DFT results

KUTaO6 (space group P4/nmm)
functional: the learned potential PET-OMATPES, at its own relaxed structure and not DFT's
MLIP-relaxed volume: 15.00 A^3/atom
MLIP formation energy (MLIP-relaxed structures): -3.067 eV atom⁻¹
machine-learned force field energy above the hull of competing phases at MLFF-optimised geometries: 32 meV/atom

Tm5CuSi2 (space group Cmcm)
functional: the learned potential PET-OMat, at its own relaxed structure and not DFT's
MLIP-relaxed volume: 23.40 A^3/atom
MLIP formation energy (MLIP-relaxed structures): -0.505 eV atom⁻¹
machine-learned force field energy above the hull of competing phases at MLFF-optimised geometries: 33 meV/atom

CsYV₂O₇ (space group R3m)
functional: the learned potential PET-OMATPES, at its own relaxed structure and not DFT's
MLIP-relaxed volume: 20.08 A^3/atom
MLIP formation energy (MLIP-relaxed structures): -2.880 eV atom⁻¹
machine-learned force field energy above the hull of competing phases at MLFF-optimised geometries: 29 meV/atom

Ce3Ni4Al8Ge14 (space group P-3m1)
functional: the learned potential PET-OMATPES, at its own relaxed structure and not DFT's
MLIP-relaxed volume: 19.90 A^3/atom
MLIP formation energy (MLIP-relaxed structures): -0.358 eV atom⁻¹
machine-learned force field energy above the hull of competing phases at MLFF-optimised geometries: 96 meV/atom

BeAl₂O₄ (space group Fd-3m)
functional: the learned potential PET-MAD, at its own relaxed structure and not DFT's
MLIP-relaxed volume: 8.12 A^3/atom
MLIP formation energy (MLIP-relaxed structures): -3.184 eV atom⁻¹
machine-learned force field energy above the hull of competing phases at MLFF-optimised geometries: 52 meV/atom
measured: BeAl2O4 (Pnma): volume = 8.14 Å³/atom (diffraction); BeAl2O4 (chrysoberyl, Pnma): formation enthalpy = -2300.8 kJ/mol, or -3.4066 eV/atom (298.15 K)

Ba₃FeO₄ (space group R-3c)
functional: the learned potential PET-OMATPES, at its own relaxed structure and not DFT's
MLIP-relaxed volume: 18.78 A^3/atom
MLIP formation energy (MLIP-relaxed structures): -2.555 eV atom⁻¹
machine-learned force field energy above the hull of competing phases at MLFF-optimised geometries: -30 meV/atom

ordered CsPt₃Ge₀.₅Si₀.₅ (space group Fm-3m)
functional: the learned potential PET-MAD, at its own relaxed structure and not DFT's
MLIP-relaxed volume: 22.11 A^3/atom
MLIP formation energy (MLIP-relaxed structures): 0.146 eV atom⁻¹
machine-learned force field energy above the hull of competing phases at MLFF-optimised geometries: 626 meV/atom

Ti₃N₄ (space group I4/mmm)
functional: the learned potential PET-MAD, at its own relaxed structure and not DFT's
MLIP-relaxed volume: 10.30 A^3/atom
MLIP formation energy (MLIP-relaxed structures): -1.510 eV atom⁻¹
machine-learned force field energy above the hull of competing phases at MLFF-optimised geometries: 175 meV/atom

Y₂CoTiO₆ (space group P2₁/m)
functional: the learned potential PET-OMATPES, at its own relaxed structure and not DFT's
MLIP-relaxed volume: 11.14 A^3/atom
MLIP formation energy (MLIP-relaxed structures): -3.195 eV atom⁻¹
machine-learned force field energy above the hull of competing phases at MLFF-optimised geometries: 23 meV/atom

K₄Li₂Pr₄Bi₅ (space group P-3m1)
functional: the learned potential PET-OMat, at its own relaxed structure and not DFT's
MLIP-relaxed volume: 41.20 A^3/atom
MLIP formation energy (MLIP-relaxed structures): -0.626 eV atom⁻¹
machine-learned force field energy above the hull of competing phases at MLFF-optimised geometries: 6 meV/atom

Ca₂MnSb₂ (space group P4₂/mcm)
functional: the learned potential PET-OMATPES, at its own relaxed structure and not DFT's
MLIP-relaxed volume: 29.22 A^3/atom
MLIP formation energy (MLIP-relaxed structures): -0.927 eV atom⁻¹
machine-learned force field energy above the hull of competing phases at MLFF-optimised geometries: -10 meV/atom

KBa₂CrTe₅ (space group Cmcm)
functional: the learned potential PET-OMATPES, at its own relaxed structure and not DFT's
MLIP-relaxed volume: 34.49 A^3/atom
MLIP formation energy (MLIP-relaxed structures): -1.340 eV atom⁻¹
machine-learned force field energy above the hull of competing phases at MLFF-optimised geometries: 52 meV/atom

CuNiMn6O12 (space group R-3)
functional: the learned potential PET-OMATPES, at its own relaxed structure and not DFT's
MLIP-relaxed volume: 9.50 A^3/atom
MLIP formation energy (MLIP-relaxed structures): -1.790 eV atom⁻¹
machine-learned force field energy above the hull of competing phases at MLFF-optimised geometries: 79 meV/atom

ordered NbI₃.₅Br₀.₅ (space group Cc)
functional: the learned potential PET-MAD, at its own relaxed structure and not DFT's
MLIP-relaxed volume: 36.60 A^3/atom
MLIP formation energy (MLIP-relaxed structures): -0.605 eV atom⁻¹
machine-learned force field energy above the hull of competing phases at MLFF-optimised geometries: 42 meV/atom

BaLa₂Cu₂O₆ (space group I4/mmm)
functional: the learned potential PET-MAD, at its own relaxed structure and not DFT's
MLIP-relaxed volume: 13.90 A^3/atom
MLIP formation energy (MLIP-relaxed structures): -2.482 eV atom⁻¹
machine-learned force field energy above the hull of competing phases at MLFF-optimised geometries: 32 meV/atom

Rb₂Mn₂OsO₆ (space group P-31m)
functional: the learned potential PET-OMATPES, at its own relaxed structure and not DFT's
MLIP-relaxed volume: 14.80 A^3/atom
MLIP formation energy (MLIP-relaxed structures): -1.641 eV atom⁻¹
machine-learned force field energy above the hull of competing phases at MLFF-optimised geometries: 164 meV/atom

CaZrSe₃ (space group Pnma)
functional: the learned potential PET-MAD, at its own relaxed structure and not DFT's
MLIP-relaxed volume: 24.91 A^3/atom
MLIP formation energy (MLIP-relaxed structures): -1.809 eV atom⁻¹
machine-learned force field energy above the hull of competing phases at MLFF-optimised geometries: 67 meV/atom

Y₃NCl₆ (space group P-1)
functional: the learned potential PET-MAD, at its own relaxed structure and not DFT's
MLIP-relaxed volume: 24.67 A^3/atom
MLIP formation energy (MLIP-relaxed structures): -2.516 eV atom⁻¹
machine-learned force field energy above the hull of competing phases at MLFF-optimised geometries: 20 meV/atom

TiNiBe (space group P-62m)
functional: the learned potential PET-OMATPES, at its own relaxed structure and not DFT's
MLIP-relaxed volume: 11.76 A^3/atom
MLIP formation energy (MLIP-relaxed structures): -0.331 eV atom⁻¹
machine-learned force field energy above the hull of competing phases at MLFF-optimised geometries: 77 meV/atom

W₃N₄S₇Br₄ (space group P1)
functional: the learned potential PET-MAD, at its own relaxed structure and not DFT's
MLIP-relaxed volume: 28.15 A^3/atom
MLIP formation energy (MLIP-relaxed structures): -0.435 eV atom⁻¹
machine-learned force field energy above the hull of competing phases at MLFF-optimised geometries: 68 meV/atom

LiAl₂C₂ (space group P-3m1)
functional: the learned potential PET-MAD, at its own relaxed structure and not DFT's
MLIP-relaxed volume: 11.27 A^3/atom
MLIP formation energy (MLIP-relaxed structures): 0.043 eV atom⁻¹
machine-learned force field energy above the hull of competing phases at MLFF-optimised geometries: 254 meV/atom

Sr₂PdGe₂O₇ (space group C2/c)
functional: the learned potential PET-MAD, at its own relaxed structure and not DFT's
MLIP-relaxed volume: 14.39 A^3/atom
MLIP formation energy (MLIP-relaxed structures): -2.164 eV atom⁻¹
machine-learned force field energy above the hull of competing phases at MLFF-optimised geometries: 42 meV/atom

Na₂CoO₃ (space group C2/c)
functional: the learned potential PET-OMATPES, at its own relaxed structure and not DFT's
MLIP-relaxed volume: 10.33 A^3/atom
MLIP formation energy (MLIP-relaxed structures): -1.311 eV atom⁻¹
machine-learned force field energy above the hull of competing phases at MLFF-optimised geometries: 156 meV/atom

Tl₃Fe₃Ti₂O₁₂ (space group P321)
functional: the learned potential PET-OMATPES, at its own relaxed structure and not DFT's
MLIP-relaxed volume: 12.61 A^3/atom
MLIP formation energy (MLIP-relaxed structures): -1.698 eV atom⁻¹
machine-learned force field energy above the hull of competing phases at MLFF-optimised geometries: 112 meV/atom